At the HSE06 level, the (001) surface plane of In4Mg4Sn in No. 139 (film thickness 6.6 Å) shows a calculated Eg of 0.00 eV.

At the LDA level, C2V3 in No. 127 shows a calculated Eg of 0.00 eV.

According to r2SCAN, AgCuGa2Se4 in No. 82 has a calculated Eg of 0.57 eV.

According to HSE06, I2PdSe in No. 2 has a calculated Eg of 0.78 eV.

According to evGW0@PBEsol, Bi2OS2 in No. 36 has a calculated Eg of 1.93 eV. In the lab, Bi2OS2 (tetragonal layered, CeOBiS2 type, P4/nmm) shows a band gap of 0.99 eV (powder, diffuse reflectance).

According to sX-LDA, the (11-20) surface plane of Cd3Mg2S3Te2 in No. 160 (film thickness 4.3 Å) has a calculated Eg of 2.96 eV.

According to rVV10, Se6TiZr2 in No. 162 has a calculated Eg of 0.00 eV.

At the r2SCAN level, Au10HfTiZn8 in No. 139 shows a calculated Eg of 0.00 eV.

According to HSE12s, the (010) surface plane of GeTi3 in No. 63 (film thickness 9.1 Å) has a calculated Eg of 0.00 eV.

At the PBEsol level, the (11-20) surface plane of C2InSnY4 in No. 187 (film thickness 5.4 Å) shows a calculated Eg of 0.00 eV.

At the HSE06 level, SrRhNiSb2 in P4/nmm shows a calculated Eg of 0.00 eV.

According to HSEsol, C8La in No. 191 has a calculated Eg of 0.00 eV.

According to WC, the (11-20) surface plane of MgS2Sc in No. 166 (film thickness 3.6 Å) has a calculated Eg of 0.00 eV.

At the HISS level, the (0001) surface plane of Ba3CaSr3 in No. 176 (film thickness 13.7 Å) shows a calculated Eg of 0.00 eV.

At the HSE06 level, Al3CrLa2 in No. 194 shows a calculated Eg of 0.00 eV.

According to HSE06, Ag2MoTe4 in No. 111 has a calculated Eg of 0.48 eV.

At the PBEsol level, the (110) surface plane of Cr5Ir in No. 123 (film thickness 4.0 Å) (remark: doubtful) shows a calculated Eg of 0.00 eV.

According to HSE06, a film, in (110) orientation, of Ag3Cu (approximately 8 Å thick, {100} in cubic notation) has a calculated Eg of 0.00 eV.

At the r2SCAN level, CaAuMgZnGa in C2 shows a calculated Eg of 0.00 eV.

According to r2SCAN, Zn4InGaMg2 in P-1 has a calculated Eg of 0.00 eV.

According to HSEsol+SOC, BCoLaN in No. 129 has a calculated Eg of 0.00 eV.

According to HSE06, the (100) surface plane of CN2NbTi2 in No. 107 (film thickness 4.6 Å) has a calculated Eg of 0.00 eV.

According to r²SCAN+D3(BJ), S3TeW2 in No. 12 has a calculated Eg of 0.78 eV.

According to HSE06, a film, in (110) orientation, of CuRuZn2 (thickness ≈ 8 Å) has a calculated Eg of 0.00 eV.